Simulation summary

When CSi (P3m1) is measured, the volume is 10.35 Å³/atom (diffraction). Within r²SCAN, 14H-CSi is found to have a V/N of 10.3 Å^3/atom.

ThCr2Si2-type As2BaRh2 (I4/mmm) was studied in r²SCAN, where its V/N equals 21.4 Å^3/atom.

Measurements on KBePO4 (Pna21) find a volume of 12.51 Å³/atom (diffraction). Within r²SCAN, KBePO4 (Pna21) is found to have a V/N of 12.5 Å^3/atom.

Within r2SCAN+rVV10, CuInSTe (I212121) is found to have a V/N of 25.1 Å^3/atom.

Within r²SCAN, Cu3S2Se2Ta (Cmm2) is found to have a V/N of 21.7 Å^3/atom.

BCMo2 (Cmcm) was studied in r²SCAN, where its V/N equals 10.3 Å^3/atom.

InNbO3 (R-3) was studied in r²SCAN, where its V/N equals 17.7 Å^3/atom.

YSbF8 (P21/m) was studied in r²SCAN, where its V/N equals 13.5 Å^3/atom.

AsNb3Te3 (P63/m) was studied in r²SCAN, where its V/N equals 24.4 Å^3/atom.

Within r2SCAN+rVV10, Se5Sn (C2/m) is found to have a V/N of 25.3 Å^3/atom.

Within r²SCAN, CaN4Ta2 (Cmcm) is found to have a V/N of 11.9 Å^3/atom.

Cu3O6V (Cmc21) was studied in r²SCAN, where its V/N equals 12.5 Å^3/atom.

InO8V2Y (I-4m2) was studied in r²SCAN, where its V/N equals 12.8 Å^3/atom.

Within r2SCAN+rVV10, SbSeTe (C2/m) is found to have a V/N of 30.5 Å^3/atom.

Within r²SCAN, CSeY2 (R-3m) is found to have a V/N of 20.2 Å^3/atom.

Within r²SCAN, CdO3Zn2 (Cc) is found to have a V/N of 13.1 Å^3/atom.

CdMgO2 (Cm) was studied in r²SCAN, where its V/N equals 13.8 Å^3/atom.

Measurements on F4KSm (Pnma) find a volume of 15.10 Å³/atom (diffraction). Within r²SCAN, F4KSm (Pnma) is found to have a V/N of 14.6 Å^3/atom.

Within r²SCAN, Cu2Li2O6Te (C2/m) is found to have a V/N of 10.7 Å^3/atom.

Experimentally, LaIr2 (Fd-3m) has a volume of 18.92 Å³/atom (diffraction). Within r²SCAN, LaIr2 (Fd-3m) is found to have a V/N of 19.0 Å^3/atom.

In the lab, As2Cu2O7 (C2/c) shows a volume of 12.40 Å³/atom (293 K, diffraction). Within r²SCAN, As2Cu2O7 (C2/m) is found to have a V/N of 12.3 Å^3/atom.

C2MgMnO6 (R-3) was studied in r2SCAN+U, where its V/N equals 9.8 Å^3/atom.

Experimentally, GeHg2O4 (Fddd) has a volume of 14.35 Å³/atom (diffraction). Within r²SCAN, GeHg2O4 (Fddd) is found to have a V/N of 14.8 Å^3/atom.

Within r2SCAN+U, La11O36V12 (P1) is found to have a V/N of 12.1 Å^3/atom.

Within r²SCAN, Cu2Se2SiTe2Zn (Fmm2) is found to have a V/N of 23.8 Å^3/atom.

Within r2SCAN+rVV10, AsBaS4Tl (P21/m) is found to have a V/N of 27.5 Å^3/atom.

As measured, F2Sn (P212121) has a volume of 18.11 Å³/atom (diffraction). beta-F2Sn (P212121) was studied in r²SCAN, where its V/N equals 18.3 Å^3/atom.

BaTaO3 (Pm-3m) was studied in r²SCAN, where its V/N equals 13.7 Å^3/atom.

Within r²SCAN, Mg3O4Zn (Pm-3m) is found to have a V/N of 9.4 Å^3/atom.

When Fe(TeO3)F (P21/c) is measured, the volume is 13.11 Å³/atom (293 K, diffraction). Within r2SCAN+U, Fe(TeO3)F (P21/c) is found to have a V/N of 13.5 Å^3/atom.

Within r²SCAN, K4O7V2 (C2/m) is found to have a V/N of 17.4 Å^3/atom.

Within r²SCAN, AgBiMo2O8 (I-4) is found to have a V/N of 13.4 Å^3/atom.